Computed values

compound & symmetry & case & theory & remark & result & experiment \\
\hline
Cr3BGe & I4/mcm & - & PBE & - & largest single-site spin moment (m_max) 2.120 μB & - \\
WMoN2 & Cc & +1.5% biaxial strain in the (010) plane & r2SCAN & - & mean atomic volume 10 Å³/atom & - \\
Zn4SSe3 & Cm & - & LDA & - & computed smallest direct gap 1.437 eV & - \\
GaAl2BN4 & Pm & - & LDA & - & mean atomic volume 9 Å³/atom & - \\
BPS4 & I222 & - & HSE06@PBE & - & computed smallest direct gap 3.318 eV & BPS4 (alloy, Ibam): band gap 3.3 eV (UV-vis-NIR spectroscopy) \\
LiAg6Cd & P4/mmm & - & LAK & - & electronic density of states near the Fermi level (within about 0.2 eV) 0.270 states/eV per atom & - \\
InScGaAlO6 & R3 & - & PBEsol & doubtful & directionally averaged hole effective mass (harmonic mean) 6.475 m_e & - \\
Al2SiO5 & C2/c & - & optB88-vdW & - & computed bandgap 5.5 eV & Al2SiO5 (Pnma): band gap 9.1 eV (single crystal, XPS valence edge plus core-level electron energy loss onset) \\